Calculated properties

Q: What does RPBE give for tetragonal CaO6PbZr2 [P4/mmm]?
A: The calculated E_g^dir is 2.957 eV.

Task: estimate the r²SCAN+rVV10 result for trigonal P2PbSi [P3m1] (pressurized to 2 GPa).
Answer: calculated E_g^dir 0.918 eV

Q: What does DFT (PBE) give for trigonal AlGaN2 [P3m1] (+2.25% biaxial (0001) strain at constant perpendicular cell length)?
A: The calculated E_g^dir is 2.400 eV.

As measured, SiO2 (P42/mnm) has an optical gap of 8.75 eV (single crystal, 290 K, optical absorption threshold).
Q: What does HSEsol give for α-cristobalite SiO2 [P43212]?
A: The calculated E_g^dir is 7.310 eV.

Q: What does HSE06@PBE give for rhombohedral Hf3N8Si3 [R3]?
A: The calculated E_g^dir is 4.022 eV.

Task: estimate the GLLB-SC result for orthorhombic Br2CdI2Mg [Pmm2].
Answer: calculated E_g^dir 4.086 eV

Task: estimate the HSE06@PBE result for Ge5SiN8 [R-3m] (+2.25% biaxial strain in the (11-20) plane, other dimensions held).
Answer: calculated E_g^dir 2.654 eV

Q: What does DFT (PBE) give for monoclinic AlIn3N4 [Pm]?
A: The calculated E_g^dir is 0.423 eV.

Q: What does DFT-LDA give for spinel In2O4Zn [Fd-3m] (+1% strain applied along the [110] axis)?
A: The calculated E_g^dir is 1.156 eV.

Measurements on Bi4GeTe7 (P-3m1) find a band gap of 0.17 eV (layered, alternating Bi2Te3 quintuple and GeBi2Te4 septuple layers, PbBi4Te7 type, single crystal, 23 K, ARPES).
Task: estimate the HSE06@PBE result for trigonal Bi4GeTe7 [P-3m1].
Answer: calculated E_g^dir 0.676 eV

Q: What does hybrid DFT (HSE06) give for a 2D sheet of AlBP2?
A: The calculated E_g^dir is 2.489 eV.

Task: estimate the HSE06@PBE result for monoclinic HfSe4Zr [P21/m].
Answer: calculated E_g^dir 1.551 eV

Q: What does hybrid DFT (HSE06) give for rhombohedral BiNa2O6V [R3]?
A: The calculated E_g^dir is 2.287 eV.

Task: estimate the HSE06@PBE result for HfZr3O8 [I-42m].
Answer: calculated E_g^dir 6.220 eV

Q: What does DFT-LDA give for rhombohedral BiSSbTe2 [R3m] (remark: doubtful: the gap is so narrow that the bands may be crossed or inverted)?
A: The calculated E_g^dir is 0.143 eV.

Q: What does HSE06@PBE give for trigonal Mg3S7SeZn5 [P3m1] (+2% biaxial (11-20) strain at constant perpendicular cell length)?
A: The calculated E_g^dir is 2.593 eV.

Q: What does DFT (r2SCAN) give for cubic Ag3Br6Y [Fm-3m]?
A: The calculated E_g^dir is 1.179 eV.

Task: estimate the DFT (PBEsol) result for monoclinic Mo3O12W [Pm] ((001) in-plane biaxial strain of +1%).
Answer: calculated E_g^dir 2.325 eV

Q: What does HSE06@PBE give for tetragonal AsF5 [I4/m]?
A: The calculated E_g^dir is 6.127 eV.

Task: estimate the GW (G0W0 from PBE) result for hexagonal CrMoS4 [P-6m2] ((0001) in-plane biaxial strain of +1.2%).
Answer: calculated E_g^dir 1.361 eV

Task: estimate the DFT (PBEsol) result for Ga4Br7 [R-3m] (+0.75% biaxial strain in the (0001) plane).
Answer: calculated E_g^dir 1.831 eV

Task: estimate the HSE06@PBE result for orthorhombic AsClGa2 [Pmn21] (+2% biaxial (001) strain at constant perpendicular cell length).
Answer: calculated E_g^dir 1.348 eV

Q: What does DFT (PBE) give for monoclinic Br3Cl3Cs2Ge2 [Cm] (pressurized to 2 GPa)?
A: The calculated E_g^dir is 0.677 eV.

Q: What does DFT-LDA give for tetragonal AlN2Sc [P4/mmm]?
A: The calculated E_g^dir is 0.496 eV.

Task: estimate the GW (G0W0 from PBE) result for ZnGeO2 [Cmc21].
Answer: calculated E_g^dir 2.938 eV

Q: What does HSE06@PBE give for cubic Al4CdMgO8 [F-43m]?
A: The calculated E_g^dir is 5.290 eV.

Experiment gives GeI2 (P-3m1) a band gap of 2.59 eV (optical measurement).
Task: estimate the hybrid DFT (HSE06) result for tetragonal GeI2 [P42/mnm].
Answer: calculated E_g^dir 2.175 eV

Q: What does hybrid DFT (HSE06) give for double perovskite Ba2NbO6Sc [Fm-3m] ((001) in-plane biaxial strain of +1.6%)?
A: The calculated E_g^dir is 4.132 eV.

Q: What does hybrid DFT (HSE06) give for tetragonal GeSiSn2 [P-4m2]?
A: The calculated E_g^dir is 0.579 eV.

Task: estimate the HSE06@PBE result for monoclinic CO6Si2 [C2] (pressurized to 8 GPa).
Answer: calculated E_g^dir 9.123 eV

Q: What does DFT (PBEsol) give for rhombohedral HLiO [R3m]?
A: The calculated E_g^dir is 4.726 eV.

Q: What does HSE03 give for BaSnO2 [P4mm] (-1.5% biaxial strain in the (001) plane)?
A: The calculated E_g^dir is 2.263 eV.